First-principles data

compound	symmetry	system	theory	remark	energy of formation [eV]	experimental value
ordered Zr₀.₂₅Ti₀.₇₅N	Pm3̄m, no. 221	Ti_Zr (q = 0), relative to the pure elements, supercell of 32 atoms	r2SCAN	-	-0.4	-
strontium calcium germanide (SrCaGe)	Pnma, no. 62	V_Ge (q = 0), relative to the pure elements, supercell of 24 atoms	LDA	doubtful: it includes the strain energy of another functional's geometry	3.1	-
ordered CsCl₀.₅Br₀.₅	P4/mmm, no. 123	V_Cs (q = 0), relative to the pure elements, supercell of 32 atoms	LDA	doubtful: it includes the strain energy of another functional's geometry	4.8	-
InGa3As4	Amm2	neutral Ga vacancy (site 2 of 2), 32-atom cell, from the pure elements	r2SCAN+D3(BJ)	doubtful: it includes the strain energy of another functional's geometry	3.8	-
In2Ga3AlN6	Pm	neutral Al-on-Ga antisite (site 3 of 3), 24-atom cell, from the pure elements	PET-OMat-S (machine-learned potential)	-	-1.7	-
intermetallic HfIr₃	Pm3̄m, no. 221	Oᵢ (q = 0), 32-site supercell, μ_Hf at the Hf-rich limit	r2SCAN	-	0.4	-
face-centered cubic palladium	-	V_Pd (q = 0), relative to the pure elements, supercell of 27 atoms	SevenNet-l3i5 (machine-learned potential)	-	1.0	Pd (Fm-3m): vacancy formation energy = 1.85 eV (by positron annihilation)
magnesium copper phosphide (MgCuP)	Pnma, no. 62	V_P (q = 0), relative to the pure elements, supercell of 24 atoms	PET-OMat-S (machine-learned potential)	-	2.2	-
ordered CdS₀.₅Se₀.₅	P3m1, no. 156	Seᵢ (q = 0), relative to the pure elements, supercell of 36 atoms	PBE+D3(BJ)	doubtful: it includes the strain energy of another functional's geometry	1.3	-
In2GaSb3	P3m1	neutral Sb vacancy (next to 3 Ga and 1 In), 24-atom cell, from the pure elements	r2SCAN+SOC	doubtful: it includes the strain energy of another functional's geometry	2.7	-
scandium aluminum nitride (ScAl₂N₃)	P6₃mc, no. 186	V_N (q = 0) (next to 1 Al and 3 Sc), relative to the pure elements, supercell of 48 atoms	r2SCAN	-	4.6	-
ordered Ga₀.₂Al₀.₈P	Cm, no. 8	V_P (q = 0) (site 2 of 5), relative to the pure elements, supercell of 30 atoms	PET-OMat-S (machine-learned potential)	-	3.7	-
ordered Sn₀.₃₇₅Ge₀.₆₂₅	P3m1, no. 156	V_Sn (q = 0) (next to 3 Ge and 1 Sn), 32-site supercell, μ_Sn at the Sn-rich limit	PBE	-	0.5	-
scandium indium nitride (Sc₅InN₆)	P2/m, no. 10	V_Sc (q = 0) (site 2 of 3), relative to the pure elements, supercell of 24 atoms	PBE	doubtful: it includes the strain energy of another functional's geometry	9.2	-
Ga2NP	P3m1	neutral N-on-P antisite (site 2 of 3), 36-atom cell, from the pure elements	PBE+D3	doubtful: it includes the strain energy of another functional's geometry	-1.0	-
ordered Ge₁.₅Si₁.₅N₄	Pm, no. 6	V_Ge (q = 0) (site 1 of 3), relative to the pure elements, supercell of 28 atoms	r2SCAN	doubtful: it includes the strain energy of another functional's geometry	8.9	-
GaAl3P3As	Pmm2	neutral P vacancy (site 3 of 3), 32-atom cell, from the pure elements	MACE-MPA-0 (machine-learned potential)	-	3.2	-
magnesium tin oxide (MgSnO₂)	Pm, no. 6	V_O (q = 0) (site 5 of 6), relative to the pure elements, supercell of 24 atoms	rev-vdW-DF2	-	5.3	-
ordered Cd₀.₂₅Zn₀.₇₅O	P3m1, no. 156	V_O (q = 0) (site 3 of 4), relative to the pure elements, supercell of 32 atoms	r2SCAN	doubtful: it includes the strain energy of another functional's geometry	4.3	-
cubic Laves phase Pd₂Sr	-	V_Sr (q = 0), 24-site supercell, μ_Pd at the Pd-rich limit	PBEsol	-	0.2	-
tin(IV) sulfide	-	S_Sn (q = 0) in a sheet, 36-site supercell, μ_Sn at the Sn-rich limit	PBE+D3	doubtful: it includes the strain energy of another functional's geometry	2.8	-
ordered Sn₀.₇₅Ge₀.₂₅O₂	Immm, no. 71	V_O (q = 0) (site 1 of 3), relative to the pure elements, supercell of 24 atoms	LDA	doubtful: it includes the strain energy of another functional's geometry	4.6	-
manganese(II) metaphosphate	P3̄1m, no. 162	Oᵢ (q = 0), relative to the pure elements, supercell of 27 atoms	PBEsol	-	2.9	-
Ti4ZnSiC2	P-6m2	neutral Ti vacancy (site 1 of 2), 32-atom cell, from the pure elements	MACE-MPA-0 (machine-learned potential)	-	4.5	-
Pb3Sn2S5	C2/m	neutral Pb vacancy (site 2 of 2), 30-atom cell, from the pure elements	AM05	doubtful: it includes the strain energy of another functional's geometry	1.3	-
titanium tantalum silicide (TiTaSi₄)	Amm2, no. 38	V_Si (q = 0) (site 2 of 4), relative to the pure elements, supercell of 30 atoms	rev-vdW-DF2	doubtful: it includes the strain energy of another functional's geometry	-0.4	-
InGaTe2	P4/mmm	neutral Ga-on-Te antisite (next to 4 Ga and 2 In), 32-atom cell, from the pure elements	PBE	-	0.9	-
B2 MnPd	Pm-3m	neutral Pd vacancy, 32-atom cell, Mn-rich	PBEsol	-	1.5	-
GeSi₁₁	P3m1, no. 156	Geᵢ (q = 0), 36-site supercell, μ_Si at the Si-rich limit	WC	doubtful: it includes the strain energy of another functional's geometry	2.5	-
GeSi₂O₆	C2, no. 5	V_Ge (q = 0), relative to the pure elements, supercell of 36 atoms	SevenNet-l3i5 (machine-learned potential)	-	12.1	-
ordered Sn₀.₂₅Ge₀.₇₅	P3m1, no. 156	V_Ge (q = 0) (site 5 of 6), 32-site supercell, μ_Ge at the Ge-rich limit	r2SCAN	doubtful: a label or description may not fit the structure that was computed	2.1	-
HfTiTe4	P-3m1	neutral Hf vacancy, 24-atom cell, from the pure elements	PBEsol	doubtful: it includes the strain energy of another functional's geometry	4.4	-